Calculated properties

HSE06 predicts that Ag₃Pt₅ (space group #65) has an average DOS within approximately ±0.2 eV of the Fermi level of 0.601 states/eV per atom.
r2SCAN gives Nb₄Ta (space group #166) a calculated VBM–CBM gap of 0.00 eV.
PBEsol gives NiMnFe (space group #107) (using the FePdNi cell parameters) a total magnetic moment per atom of 2.20 μ_B/atom.
N12 predicts that half-Heusler BiCoHf has a second-order elastic constant C44 of 57.22 GPa, a VRH Poisson's ratio of 0.281, a longitudinal sound speed in the polycrystalline material of 4.197 km/s, a polycrystalline transverse sound velocity of 2.317 km/s and a Debye temperature (elastic) of 288.5 K.
SevenNet-0 (machine-learned potential) gives strontium zinc oxide (space group #166) a lowest optical phonon frequency at Γ (imaginary shown as negative) of 106.8 cm^-1.
SevenNet-0 (machine-learned potential) gives TaNbGe (space group Fmmm) (remark: without LO-TO splitting) a highest phonon wavenumber at q = 0 (without LO–TO splitting) of 247 cm^-1.
HSE06 predicts that CdPb₂Se₂Te (space group #156) has a formation energy per atom of -0.54 eV atom⁻¹.
HSE06 predicts that MgSc2InN (space group P4/mmm) has a lowest optical phonon frequency at Γ (imaginary shown as negative) of 152.8 cm^-1.
HSE06 predicts that Ag₄Se₃ (space group #141) (remark: without LO-TO splitting) has a highest phonon wavenumber at q = 0 (without LO–TO splitting) of 242 cm^-1.
LDA predicts that NbWAlCu (space group Pmm2) has an average DOS within approximately ±0.2 eV of the Fermi level of 0.705 states/eV per atom and a mean Fermi velocity ⟨vF⟩ of 3.011 10⁵ m/s.
In experiments on LiGaSe2 (Pna21), the volume is 22.98 Å³/atom (diffraction). r2SCAN+D3(BJ)-ATM gives LiGaSe2 (space group I-42d) a volume of 22.9 A^3/atom.
MACE-MPA-0 (machine-learned potential) predicts that NbTiC₂ (space group #187) has a compression modulus of 222 GPa.
r2SCAN+rVV10 gives MoSSe (space group P21/m) a lowest optical phonon frequency at Γ (imaginary shown as negative) of 132.1 cm^-1.
r2SCAN predicts that Pb4SSe3 (space group P4/mmm) (remark: without LO-TO splitting) has a highest phonon wavenumber at q = 0 (without LO–TO splitting) of 175 cm^-1.
MS-B86bl predicts that WZrTa₂C₂ (space group #156) (using the Ta₂NbWC₂ cell parameters) has an average DOS within approximately ±0.2 eV of the Fermi level of 0.274 states/eV per atom.
HLE17 gives Sn₄PbSeTe₄ (space group #139) a calculated direct gap Eg,dir of 0.502 eV.
PET-MAD-S 1.6 (machine-learned potential) predicts that K2PtF6 (space group Fm-3m) has a lowest optical phonon frequency at Γ (imaginary shown as negative) of 46.48 cm^-1.
MACE-MPA-0 (machine-learned potential) predicts that Ga₂CuZr (space group #129) has a volume of 16.8 A^3/atom.
PBEsol gives BiScLi₂Te₄ (space group #10) (remark: doubtful) a mean electronic dielectric constant ε∞ of 13.45 and a directionally averaged long-wavelength refractive index of 3.667.
MS0 gives Y₂GaInN₄ (space group #160) an electron effective mass m* of 0.14 m₀.
PBEsol predicts that Na₂CsRbSeS (space group #44) has a lowest optical phonon frequency at Γ (imaginary shown as negative) of 44.64 cm^-1, a mean electronic dielectric constant ε∞ of 3.982 and a directionally averaged long-wavelength refractive index of 1.996.
r2SCAN gives Ge₃SiC₄ (space group #6) a lowest optical phonon frequency at Γ (imaginary shown as negative) of 116.1 cm^-1.
HSEsol predicts that Nb₂Ti₂CN₃ (space group #99) has an average DOS within approximately ±0.2 eV of the Fermi level of 0.310 states/eV per atom.
r2SCAN predicts that Cr₂Te₃Se (space group #4) has a ρ_calc of 6.481 g/cm^3, an avg. NN distance rNN of 2.660 Å, a lattice parameter along the a axis of 6.625 Å, a unit-cell edge length b of 6.609 Å, a c-axis length of 6.639 Å and an angle β between the conventional lattice vectors a and c of 94.24 deg.
MACE-MPA-0 (machine-learned potential) gives BiNa₃S₄ (space group #217) a second-order elastic constant C11 of 31.93 GPa, a second-order elastic constant C12 of 9.26 GPa and a second-order elastic constant C44 of -1.20 GPa.
PBEsol gives Al₂In₃P₄Sb (space group #44) a polycrystalline transverse sound velocity of 2.767 km/s, a Debye temperature (elastic) of 314.8 K and a mh* (harmonic average over directions) of 0.334 m₀.
r2SCAN predicts that RbClF (space group #139) has a volume of 24.6 A^3/atom.
r2SCAN gives AlInAu₂S₂Se₂ (space group #5) ((010) biaxial strain, ε = -3%) a volume of 24.3 A^3/atom.
WC gives LaBaNaBr₆ (space group #143) a volume of 29.7 A^3/atom.
r2SCAN predicts that Bi₃GaHf₂ (space group #115) ((001) in-plane biaxial strain of -4.5%, no out-of-plane cell relaxation) has an average DOS within approximately ±0.2 eV of the Fermi level of 0.347 states/eV per atom, an elastic strain energy of 71.32 meV per atom and an average in-plane stress (tensile positive) of -11.88 GPa.
MS-B86bl gives GaZnZrHf (space group #119) an average DOS within approximately ±0.2 eV of the Fermi level of 0.685 states/eV per atom and a mean Fermi velocity ⟨vF⟩ of 3.971 10⁵ m/s.
HSE06 predicts that Zn₂HgCd₃Te₆ (space group #156) has a lattice parameter along the a axis of 4.539 Å, a c-axis length of 22.33 Å, a ρ_calc of 5.977 g/cm^3, an avg. NN distance rNN of 2.751 Å, a min. Zn–1NN distance of 2.663 Å and a maximum first-shell bond length around zinc of 2.738 Å.